{"compound": "Ca6SeS4", "space_group": "C2/m", "method": "MACE-MPA-0+D3(BJ) (machine-learned potential)", "formation energy [eV/atom]": -2.02}
{"compound": "LaCuZnAl2", "space_group": "I-4m2", "method": "r2SCAN meta-GGA", "formation energy [eV/atom]": -0.42}
{"compound": "BaRh2Zn3", "space_group": "P6/mmm", "method": "DFT (PBEsol)", "formation energy [eV/atom]": -0.33}
{"compound": "HfRuIrAl", "space_group": "F-43m", "method": "DFT (PBEsol)", "formation energy [eV/atom]": -0.95}
{"compound": "K2NaTa3O9", "space_group": "P-3m1", "method": "MACE-MPA-0+D3(BJ) (machine-learned potential)", "formation energy [eV/atom]": -2.87}
{"compound": "SnSe", "space_group": "Cmc2_1", "method": "r2SCAN+rVV10", "formation energy [eV/atom]": -0.47, "lab value": "SnSe (Pnma): formation enthalpy = -89.96 kJ/mol"}
{"compound": "Y2Cu3Zn", "space_group": "R-3m", "method": "HSE06 hybrid DFT", "formation energy [eV/atom]": -0.20}
{"compound": "LiK2BiI6", "space_group": "R3", "method": "WC", "formation energy [eV/atom]": -1.30}
{"compound": "LaPtGa3", "space_group": "I4mm", "method": "r2SCAN meta-GGA", "formation energy [eV/atom]": -0.92}
{"compound": "CoWMo6", "space_group": "C2/m", "method": "r2SCAN meta-GGA", "remark": "not the ground state", "formation energy [eV/atom]": 0.09}
{"compound": "Pd2Si3", "space_group": "P6_3/mmc", "method": "PET-OMat-S (machine-learned potential)", "formation energy [eV/atom]": -0.31}
{"compound": "Sc4InGaN2", "space_group": "P-6m2", "method": "r2SCAN meta-GGA", "formation energy [eV/atom]": -1.36}
{"compound": "ScZrIr2", "space_group": "Fm-3m", "method": "TM", "remark": "doubtful: it includes the strain energy of another functional's geometry", "formation energy [eV/atom]": -0.84}
{"compound": "HfTa2MoO6", "space_group": "R3", "method": "r2SCAN meta-GGA", "formation energy [eV/atom]": -2.34}
{"compound": "NbPt", "space_group": "P4/mmm", "method": "MACE-MPA-0 (machine-learned potential)", "formation energy [eV/atom]": -0.65}
{"compound": "CoMoN2", "space_group": "P6_3mc", "method": "HSE06 hybrid DFT", "formation energy [eV/atom]": -0.35}